Computed values

CaZn$_2$PSb (P3m1, trigonal) by DFT (LDA) => density of states within about 0.2 eV of the Fermi energy 0.055 states/eV per atom
HfTaCSi (R3m, rhombohedral) by revTPSS => theoretical band-gap energy 0.0 eV
Ca$_3$O$_2$Se (P$\bar{3}$m1, trigonal) by DFT-PBEsol => ΔE$_f$ -2.5 eV/atom
germanium(IV) selenide (Ibam, orthorhombic), lattice fixed to that of SiSe$_2$ by PBE+D3 => hole effective mass m$_h$* harmonically averaged over directions 1.568 mₑ
thortveitite-type indium digermanate (C2/m, monoclinic), uniaxial strain ε = -1.2% along [001] by DFT-PBEsol => length of lattice vector a 6.674 Å, b lattice parameter 8.914 Å, c 4.901 Å, theoretical density 5.670 g/cm³, mean nearest-neighbor separation 1.822 Å, shortest In nearest-neighbour distance 2.126 Å; vs experiment: In2Ge2O7 (C2/m): a = 6.647, b = 8.773, c = 4.918 Å (300 K, X-ray diffraction, on the paper's own axes)
HfTaMoSi₆ (P2), +1.2% equibiaxial strain in (100) by SevenNet-0 (machine-learned potential) => average volume per atom 15 Å³/atom
HfNbSnO$_6$ (Imm2, orthorhombic) by DFT-r2SCAN => density of states within about 0.2 eV of the Fermi energy 0.171 states/eV per atom
BaAg2TiSe4 (I222), -2% biaxial strain in the (001) plane by DFT-PBE (remark: doubtful: so small a gap may close between the k-points) => theoretical band-gap energy 0.1 eV
ordered TiTe$_{1.5}$S$_{0.5}$, sheet by WC => density of states within about 0.2 eV of the Fermi energy 0.622 states/eV per atom
Ag$_2$TaSbO$_6$ (R$\bar{3}$, rhombohedral) by SevenNet-l3i5 (machine-learned potential) => stiffness matrix element C44 80.18 GPa, Poisson's ratio (Voigt–Reuss–Hill average) 0.316, longitudinal sound speed in the polycrystalline material 5.787 km/s, aggregate shear-wave velocity V$_S$ 3.004 km/s, Debye temperature Θ$_D$ from the average sound velocity 433.4 K
AlCu (R$\bar{3}$m, rhombohedral), (10$\bar{1}$0)-plane biaxial strain: +0.8% by DFT-PBE => c 12.46 Å, theoretical density 5.406 g/cm³, mean nearest-neighbor separation 2.613 Å, shortest Al nearest-neighbour distance 2.613 Å, maximum distance from Al to its first-shell neighbors 2.804 Å, ε$_{zz}$ (z normal to the (10$\bar{1}$0) plane) -0.911 %; vs experiment: unstrained AlCu (η, C2/m): density = 5.31 g/cm³
gamma-lithium orthophosphate, (001)-plane biaxial strain: -1% by DFT-PBEsol => length of lattice vector a 10.37 Å, b lattice parameter 6.043 Å, c 4.955 Å, theoretical density 2.477 g/cm³, mean nearest-neighbor separation 1.687 Å, shortest O nearest-neighbour distance 1.547 Å; vs experiment: Li3PO4 (Pnma): a = 10.475, b = 6.115, c = 4.923 Å (diffraction, on the paper's own axes); unstrained Li3PO4 (orthorhombic (S1_2), Pnma): density = 2.45 g/cm³
ordered GaP$_{0.75}$Sb$_{0.25}$ (Amm2, orthorhombic) by RPBE => average volume per atom 24 Å³/atom
GeSc$_2$SeTe$_3$, sheet by DFT-PBE => mean nearest-neighbor separation 2.810 Å, height difference Δz between the highest and lowest atoms 10.94 Å, length of lattice vector a 4.041 Å, average distance from the Sc site to its 6 nearest neighbors 2.928 Å
ordered AlTe$_{0.25}$Se$_{0.5}$S$_{0.25}$ (P3m1, trigonal), [1$\bar{1}$00], [11$\bar{2}$0] shear strain component = +0.75% by PBEsol+D3 => theoretical smallest direct gap 1.207 eV
BVO$_4$ (I$\bar{4}$, tetragonal) by DFT-r2SCAN (remark: doubtful) => length of lattice vector a 4.837 Å
HfZrTiSiO$_8$ (P2, monoclinic), (100) in-plane biaxial strain of +2%, no out-of-plane cell relaxation by DFT-r2SCAN (remark: doubtful) => hole effective mass m$_h$* harmonically averaged over directions 3.042 mₑ, strain energy 12.04 meV per atom
CaZn$_2$ (P6/mmm, hexagonal) by rSCAN => density of states within about 0.2 eV of the Fermi energy 0.627 states/eV per atom, mean Fermi velocity ⟨v$_F$⟩ 6.331 10⁵ m/s
ordered Mg$_{0.5}$Zn$_{0.5}$O (R$\bar{3}$m, rhombohedral), uniaxial strain ε = -1% along [1$\bar{1}$00] by DFT-PBE (remark: without LO-TO splitting) => ω$_{max}$(Γ) 529 cm⁻¹
TaW$_4$N$_5$ (P$\bar{6}$m2, hexagonal) by PET-OMat-S (machine-learned potential) => average volume per atom 10 Å³/atom
rock-salt PbSe (Fm-3m), +0.5% biaxial strain in the (111) plane by MACE-MPA-0 (machine-learned potential) => strain energy 0.281 meV per atom, mean in-plane normal stress in the tension-positive convention 0.297 GPa
PbGeO4 (Pmn21) by WC => theoretical smallest direct gap 0.316 eV
AgCu$_2$Sn (Pmm2, orthorhombic) by DFT-PBEsol => ΔE$_f$ 0.0 eV/atom
nickel monotelluride (P6$_3$/mmc, hexagonal), lattice fixed to that of CrTe by DFT-PBE => theoretical band-gap energy 0.0 eV
BaSrNbTiO$_6$ (P4mm, tetragonal) by SevenNet-0 (machine-learned potential) => average volume per atom 13 Å³/atom
ordered MnZr$_{0.5}$Ti$_{0.5}$O$_3$ (R3, rhombohedral) by PBE0 => net magnetic moment μ 0.0 μ_B/atom
ordered GaP$_{0.5}$As$_{0.5}$ (Pmn2$_1$, orthorhombic), (001)-plane biaxial strain: -2% by PET-OMat-S (machine-learned potential) => strain energy 6.631 meV per atom, mean in-plane normal stress in the tension-positive convention -2.455 GPa
zinc-blende GaSb (F-43m) by PBE0 => theoretical band-gap energy 1.4 eV; vs experiment: band gap = 0.68 eV (zinc-blende, direct)
Cs$_2$AgLaCl$_6$ (Fm$\bar{3}$m, cubic) by r2SCAN+rVV10 (remark: doubtful: it includes the strain energy of another functional's geometry) => ΔE$_f$ -2.2 eV/atom
hexagonal tungstia (P6/mmm, hexagonal) by DFT-PBEsol => energy relative to the Pm$\bar{3}$m phase 0.10 meV per atom
Ba3HfTi2O9 (Amm2), -2.4% uniaxial strain along [001] by DFT-r2SCAN => maximum distance from Ti to its first-shell neighbors 1.991 Å, average transverse strain 0.440 %
gallium mononitride (P$\bar{6}$m2, hexagonal), at 10 gigapascals by GFN1-xTB (tight binding) => enthalpy relative to the P63/mmc phase 326.8 meV per atom